First-principles data

Q: What does PET-MAD-S 1.6+D3(BJ) (machine-learned potential) give for tetragonal Cs2BaH4 (I4/mmm)?
A: The incompressibility is 13 GPa.

Task: estimate the MACE-MPA-0 (machine-learned potential) result for rhombohedral Sc2Ga2AlN5 (R3m).
Answer: incompressibility 215 GPa

Task: estimate the PET-OMat-S (machine-learned potential) result for cubic V3W5 (Im-3m).
Answer: incompressibility 254 GPa

Task: estimate the DFT (PBEsol) result for orthorhombic Mg3STe2 (Imm2).
Answer: incompressibility 42 GPa

Q: What does DFT (PBEsol) give for tetragonal CdMgPt2Al (I-4m2)?
A: The incompressibility is 112 GPa.

Task: estimate the PET-OMAD-S+D3(BJ) (machine-learned potential) result for trigonal YAlWO6 (P312).
Answer: incompressibility 166 GPa

Q: What does PET-OMat-S (machine-learned potential) give for monoclinic Li2In2SeS3 (C2)?
A: The incompressibility is 35 GPa.

Q: What does r²SCAN+rVV10 give for Hf2PtS2Se4 (P3m1)?
A: The incompressibility is 40 GPa.

Q: What does HSE06 hybrid DFT give for trigonal Li2SnSTe2 (P3m1)?
A: The incompressibility is 30 GPa.

Q: What does DFT-LDA give for cubic NbMn (Pm-3m)?
A: The incompressibility is 255 GPa.

Task: estimate the MACE-MPA-0 (machine-learned potential) result for YNiCdSi2 (I-4m2).
Answer: incompressibility 103 GPa

Task: estimate the BEEF-vdW result for cubic Y3InN (Pm-3m).
Answer: incompressibility 86 GPa

Q: What does PET-OMat-S (machine-learned potential) give for hexagonal Sc3NiGa3Si2 (P-62m)?
A: The incompressibility is 96 GPa.

As measured, ScBO3 (R-3c) has a bulk modulus of 166 GPa (synchrotron powder XRD in a diamond anvil cell at room temperature).
Task: estimate the r2SCAN meta-GGA result for calcite-type ScBO3 (R-3c).
Answer: incompressibility 176 GPa

Task: estimate the r2SCAN meta-GGA result for tetragonal ordered InP0.4As0.6 (I-4m2).
Answer: incompressibility 62 GPa

Q: What does HSE06 hybrid DFT give for Ti2NiAl3 (R-3m)?
A: The incompressibility is 139 GPa.

Task: estimate the DFT (PBEsol) result for Cu2Al2Se3Te (C2).
Answer: incompressibility 69 GPa

Task: estimate the SevenNet-l3i5 (machine-learned potential) result for NiLa3O (Pm-3m).
Answer: incompressibility 47 GPa

Task: estimate the PET-OMat-S (machine-learned potential) result for triclinic Cu3AgGe2Se2Te4 (P1).
Answer: incompressibility 48 GPa

Q: What does PET-OMat-S (machine-learned potential) give for HfTi2N2 (Immm)?
A: The incompressibility is 195 GPa.

Q: What does MACE-MPA-0 (machine-learned potential) give for tetragonal ScY2AlN4 (I-4)?
A: The incompressibility is 120 GPa.

Q: What does DFT (PBEsol) give for monoclinic NaLiZn2I6 (Cm)?
A: The incompressibility is 16 GPa.

Q: What does HSE06 hybrid DFT give for orthorhombic BaNi2Si (Pmmn)?
A: The incompressibility is 67 GPa.

Task: estimate the PET-OMat-S (machine-learned potential) result for hexagonal TaTi3C2N2 (P-6m2).
Answer: incompressibility 244 GPa

Task: estimate the EAM (force field) result for trigonal Co2Al3 (P-3m1).
Answer: incompressibility 93 GPa

Q: What does DFT (PBEsol) give for rhombohedral Zr2AuC (R-3m)?
A: The incompressibility is 160 GPa.

Q: What does SevenNet-0+D3(BJ) (machine-learned potential) give for monoclinic CdSbO2Cl (P21/m)?
A: The incompressibility is 55 GPa.

Q: What does GAM give for TiIr (Cmmm)?
A: The incompressibility is 211 GPa.

Q: What does rev-vdW-DF2 give for trigonal Cd3HgSe2Te2 (P3m1)?
A: The incompressibility is 40 GPa.

Q: What does DFT (PBEsol) give for Cs2SrCaCl6 (Fm-3m)?
A: The incompressibility is 25 GPa.

Q: What does DFT (PBEsol) give for trigonal WTaNb2C2 (P3m1)?
A: The incompressibility is 265 GPa.

Task: estimate the PET-OMat-S (machine-learned potential) result for ZrMo5 (P4/mmm).
Answer: incompressibility 207 GPa